{"formula": "Sc₂NiZn", "sg": "Cmmm, orthorhombic", "xc": "r²SCAN", "unit-cell edge length a [Å]": 4.542, "b [Å]": 4.543, "lattice constant c [Å]": 6.596, "crystallographic density D_x [g/cm^3]": 5.221, "nearest-neighbor distance averaged over all atoms [Å]": 2.774, "mean bond length at the Ni site for 8-fold coordination [Å]": 2.739}
{"formula": "PdSeO₃", "sg": "P2₁/m, monoclinic", "experiment": "PdSeO3 (P21/m): optical gap = 2.71 eV (nanostructure, 2 layers, UV-vis absorption)", "xc": "PBEsol+DMFT", "calculated E_gap [eV]": 1.4}
{"formula": "Hg₂Cd₃S₄Se", "sg": "R3m, rhombohedral", "case": "+3% biaxial strain parallel to (0001)", "xc": "PET-OMat-S (machine-learned potential)", "remark": "without LO-TO splitting", "ω_max(Γ) [cm-1]": 265}
{"formula": "Ga₂Te₂S", "sg": "Cc, monoclinic", "xc": "WC", "remark": "doubtful: it includes the strain energy of another functional's geometry", "heat of formation [eV atom⁻¹]": -0.4}